| Formula | Symmetry | Theory | Average volume per atom [Å^3/atom] | lab value |
|---|---|---|---|---|
| BF7Mn2 | C2, No. 5 | r2SCAN+U+rVV10 | 12.4 | - |
| CaCoH6LiO6 | R3, No. 146 | r2SCAN+rVV10 | 8.0 | - |
| Cr3Li4MoO8 | C2, No. 5 | HSE | 8.9 | - |
| PbZnIn2Se4 | Cmc21 | r2SCAN+rVV10 | 26.6 | - |
| Cr2F5 | Fmmm | GGA-PBE | 16.4 | Cr2F5 (C2/c): volume = 12.87 Å³/atom (diffraction) |
| GdMgTl2 | Fm-3m, No. 225 | DFT-LDA | 24.0 | - |
| T′-praseodymium cuprate | I4/mmm, No. 139 | GGA-PBE | 14.3 | volume = 13.69 Å³/atom (diffraction) |
| As6Cl8O5 | P1, No. 1 | r²SCAN | 25.3 | - |
| HgNa2O2 | Fddd, No. 70 | r²SCAN | 15.9 | HgNa2O2 (I4/mmm): volume = 15.49 Å³/atom (diffraction) |
| GdKS6Sc4 | P-3m1, No. 164 | r²SCAN | 20.1 | - |
| Au2HgIn2Sn | R3m | r²SCAN | 24.1 | - |
| Fe3Mg3O8 | Imm2, No. 44 | r2SCAN+U | 10.5 | - |